How well do first-principles methods describe C10H14CdN8O2 (P-1)?

Volume
- calculated, r²SCAN+rVV10: 10.01 Å³/atom
- measured: 11.07 Å³/atom (293 K, diffraction)